First-principles data

crystal; space group; theory; average volume per atom [A^3/atom]; expt.
Cu2 Ga1 S1 Se2; Cc, monoclinic; r2SCAN; 20.2; -
HgAs2; I4122; r2SCAN+rVV10; 25.3; -
C3H8Cl4N2O2W; P21/c, monoclinic; r2SCAN+rVV10; 12.8; volume 13.45 Å³/atom (100 K, diffraction)
HgMnTiI6; P312; r2SCAN+U+rVV10; 34.4; -
RaPdF4; Cmc21; r2SCAN; 16.9; -
Mg4AuBi; P4/mmm; r2SCAN; 24.5; -
Au4 Ca2 Sr1; Immm, orthorhombic; r2SCAN; 25.5; -
barium cerium niobate (Ba2CeNbO6); I4/m, tetragonal; r2SCAN+U; 16.0; -
Cu1 I1 La1 P1; R-3m, rhombohedral; r2SCAN+rVV10; 26.4; -
Br1 Cl2 Cr1; C2/m, monoclinic; r2SCAN+U+rVV10; 23.7; -
Ag2 Cl8 Ru1 Tl1; P2/m, monoclinic; r2SCAN+rVV10; 23.6; -
Li2Y2USe6; C2/m; r2SCAN+rVV10; 25.2; -
Bi1 Li1 Mg2 Na2 O6; C2/m, monoclinic; r2SCAN; 11.1; -
Au2 Cu1 Ga1; P4/mmm, tetragonal; r2SCAN; 15.5; -
O4 Pb3 Ra1; P-62c, hexagonal; r2SCAN; 21.9; -
Li5Mg7; C2/m; r2SCAN; 20.9; -
K2Se2S; Cmc21; r2SCAN+rVV10; 29.2; -
NaAt·2H2O; P-1, triclinic; r2SCAN+rVV10; 15.6; -
Al1 Mg3 Sr4; P4/mmm, tetragonal; r2SCAN; 35.2; -
titanium trifluoride (TiF3); Cmmm, orthorhombic; r2SCAN+U; 15.4; TiF3 (R-3c): volume 14.53 Å³/atom (diffraction)
Pm1 Rb1 Te2; R-3m, rhombohedral; r2SCAN+rVV10; 38.4; -
Y6GaAs2; P-62m; r2SCAN+rVV10; 25.3; -
Cl8 Cs3 Na1 Rb4; R-3m, rhombohedral; r2SCAN+rVV10; 36.1; -
Al1 Br1 La1; R-3m, rhombohedral; r2SCAN+rVV10; 30.2; -